| Crystal | Space group | System | measured | Functional | Remark | Result |
|---|---|---|---|---|---|---|
| HfNbSn<sub>2</sub>Se<sub>8</sub> | Cm, #8 | on the lattice of HfNbSn2S8 | - | PBE+D3(BJ) | - | average DOS within approximately ±0.4 eV of the Fermi level 0.296 states/eV per atom |
| FeGa2Te4 | P-42m | +1% biaxial strain in the (001) plane | - | GGA-PBE | - | average DOS within approximately ±0.4 eV of the Fermi level 0.388 states/eV per atom; highest spin moment of any atom 3.053 μB; energy difference ΔE with respect to the unstrained lattice 0.877 meV/atom; average in-plane stress (tensile positive) 0.485 GPa |
| Ta6O13 | C2/m | +0.8% biaxial strain in the (001) plane | - | GGA-PBEsol | - | average DOS within approximately ±0.4 eV of the Fermi level 0.258 states/eV per atom; energy difference ΔE with respect to the unstrained lattice 2.315 meV/atom; average in-plane stress (tensile positive) 3.322 GPa |
| Ta<sub>6</sub>NbC<sub>7</sub> | R-3m, #166 | +2% biaxial strain in the (0001) plane, other dimensions held | - | GGA-PBEsol | - | average DOS within approximately ±0.4 eV of the Fermi level 0.328 states/eV per atom; energy difference ΔE with respect to the unstrained lattice 20.92 meV/atom; average in-plane stress (tensile positive) 14.72 GPa |
| WMoSe<sub>2</sub>Te<sub>2</sub> | P2<sub>1</sub>/m, #11 | -0.8% biaxial strain in the (001) plane | - | GGA-PBE | - | average DOS within approximately ±0.4 eV of the Fermi level 0.308 states/eV per atom |
| WMoN<sub>2</sub> | P-6m2, #187 | P-6m2 order with 12% unlike pairs | - | SCAN | - | average DOS within approximately ±0.4 eV of the Fermi level 0.438 states/eV per atom |
| NbMo<sub>3</sub>S<sub>4</sub>Se<sub>4</sub> | Pm, #6 | - | - | AM05 | doubtful | average DOS within approximately ±0.4 eV of the Fermi level 0.256 states/eV per atom |
| Ti<sub>3</sub>MoS<sub>7</sub>Se | P3m1, #156 | +3.6% uniaxial strain along [11-20] | - | WC | doubtful | average DOS within approximately ±0.4 eV of the Fermi level 0.337 states/eV per atom |
| NbMoCN | Pmn2<sub>1</sub>, #31 | - | - | GGA-PBE | - | average DOS within approximately ±0.4 eV of the Fermi level 0.363 states/eV per atom; ΔE relative to the P3m1 ordered structure (25% unlike pairs) 17.41 meV/atom |
| HMnO2 | P21/c | - | - | LDA | - | average DOS within approximately ±0.4 eV of the Fermi level 0.422 states/eV per atom; near-E<sub>F</sub> spin polarization -91.69 %; highest spin moment of any atom 1.869 μB |
| KCoF<sub>3</sub> | P4/mmm, #123 | at 6 GPa | KCoF3 (P4/mmm) at ambient pressure: ordered moment 3.33 μB (powder, for Co, neutron diffraction) | LDA | - | average DOS within approximately ±0.4 eV of the Fermi level 0.683 states/eV per atom; highest spin moment of any atom 2.466 μB |
| W<sub>2</sub>MoReSe<sub>8</sub> | Pm, #6 | - | - | PBE+D3(BJ) | - | average DOS within approximately ±0.4 eV of the Fermi level 0.300 states/eV per atom |
| Ti3Ta3Al2C4 | P3m1 | - | - | r²SCAN | - | average DOS within approximately ±0.4 eV of the Fermi level 0.342 states/eV per atom |
| Si7C3Ge4 | R3m | -2% biaxial strain in the (0001) plane | - | GGA-PBE | - | average DOS within approximately ±0.4 eV of the Fermi level 0.170 states/eV per atom; average in-plane stress (tensile positive) -2.995 GPa |
| W<sub>2</sub>MoReS<sub>8</sub> | Pmm2, #25 | +1.5% uniaxial strain along [100], other dimensions held | - | GFN1-xTB (tight binding) | doubtful: it relaxed to a cell whose proportions differ from the given one's by over 8% | average DOS within approximately ±0.4 eV of the Fermi level 0.210 states/eV per atom; energy difference ΔE with respect to the unstrained lattice 1.554 meV/atom; σ (uniaxial, tension positive) 2.056 GPa |
| BiGaSe2Te | P3m1 | at 1 GPa | - | LDA | - | average DOS within approximately ±0.4 eV of the Fermi level 0.238 states/eV per atom |
| ZrAs<sub>2</sub> | Pnma, #62 | +2.25% shear strain between [100] and [010] | - | rSCAN | - | average DOS within approximately ±0.4 eV of the Fermi level 0.164 states/eV per atom |
| MnFePtPd | P4mm, #99 | on the lattice of MnFePtNi | - | GGA-PBEsol | - | average DOS within approximately ±0.4 eV of the Fermi level 0.974 states/eV per atom; highest spin moment of any atom 3.376 μB |
| MnFePtNi5 | Amm2 | - | - | LDA | - | average DOS within approximately ±0.4 eV of the Fermi level 0.978 states/eV per atom; near-E<sub>F</sub> spin polarization -16.16 %; highest spin moment of any atom 3.188 μB |
| WGeSi | Cm, #8 | -4.5% uniaxial strain along [010] | - | MS2 | - | average DOS within approximately ±0.4 eV of the Fermi level 0.217 states/eV per atom |
| Hf<sub>5</sub>ZrCN<sub>5</sub> | Cm, #8 | -1.6% uniaxial strain along [001] | - | GGA-PBEsol | - | average DOS within approximately ±0.4 eV of the Fermi level 0.277 states/eV per atom; energy difference ΔE with respect to the unstrained lattice 3.596 meV/atom; σ (uniaxial, tension positive) -6.406 GPa |
| Ti2WNbO8 | Imm2, no. 44 | +1% uniaxial strain along [010] | - | GGA-PBE | - | average DOS within approximately ±0.4 eV of the Fermi level 0.586 states/eV per atom; energy difference ΔE with respect to the unstrained lattice 1.179 meV/atom; σ (uniaxial, tension positive) 3.556 GPa |
| Pt<sub>4</sub>B<sub>3</sub> | C2/c, #15 | on the lattice of Ni4B3 | - | GGA-PBE | - | average DOS within approximately ±0.4 eV of the Fermi level 0.220 states/eV per atom |
| RbAg<sub>4</sub>In<sub>6</sub> | P-6m2, #187 | - | - | GGA-PBEsol | - | average DOS within approximately ±0.4 eV of the Fermi level 0.320 states/eV per atom |